Simulation summary

Calculations on the (11-20) surface of Cd5Te4S (space group R3m) with DFT (r2SCAN) (remark: on (11−20), C next to Cd, H to Cd and S) yield a r2SCAN activation energy for dissociation of adsorbed CH4 of 2.06 eV, a dissociative adsorption barrier of gas-phase CH4 (r2SCAN) of 1.953 eV and a transition-state energy ETS for dissociative adsorption of CH4 (r²SCAN) of 1.95 eV. Calculations on Pd5Te8Se2 (space group Cm) with r2SCAN+rVV10 yield a volume of 23.5 Å³/atom. With hybrid DFT (HSE06), we obtain for sulvanite-type TaCu3S4 (space group P-43m) a calculated direct gap Eg^dir of 3.48 eV, a calculated E_gap with SO coupling of 2.93 eV, a ρ of 4.78 g/cc and an E_compound − E_competing phases of -88 meV atom⁻¹. When it is measured, the optical gap is 2.7 eV (at an unstated temperature, by optical absorption). With RPBE, we obtain for a (010) slab of Ga5Rh6Fe (space group Cmmm) a hydrogen adsorption energy calculated with the RPBE functional of -0.18 eV, a sulfur adsorption energy calculated with the RPBE functional of -0.88 eV and a DFT-RPBE ΔΔE_ads(H − S) of 0.70 eV. With r2SCAN+rVV10, we obtain for PbRb2O3 (space group Cmc2_1) a formation energy from the elements of -1.40 eV per atom. Calculations on TaTe5 (space group Cmcm) with r2SCAN+D4 yield an elastic shear modulus of 10 GPa and an elastic modulus (E) of 27 GPa. With DFT (r2SCAN), we obtain for a (100) slab of NiTa2P (space group P2_1/m) (spin polarization neglected) an electron work function of 4.43 eV. With DFT (PBEsol), we obtain for Zr5C3As2 (space group R-3m) a ρ of 6.96 g/cc, an E_compound − E_competing phases of 8 meV atom⁻¹ and a density of states at the Fermi energy of 0.62 per eV per atom.